Calculated properties

formula & space group & case & theory & result & observed \\
\hline
TiSi4C5 & R3m, rhombohedral & - & PBE & calculated maximum gap around the Fermi energy 0.915 eV; calculated gap between the highest occupied and lowest unoccupied levels 0.915 eV & - \\
TiAl2 (001) & Cmcm, orthorhombic & 5.6 Å film & PBE & near-Fermi-level density of states (DOS, window half-width ≈ 0.2 eV) 0.751 states/eV per atom & - \\
ordered BiOCl0.5Br0.5 & P2_1/m, monoclinic & free-standing 2D crystal, 2 layers & HSE06@PBE & CBM depth below vacuum 4.6 eV & - \\
Ge4SSe3 & Pm & - & B3PW91 & calculated energy band gap 2.1 eV & GeS0.25Se0.75 (alloy, Pnma): band gap = 1.27 eV (nanostructure, diffuse reflectance) \\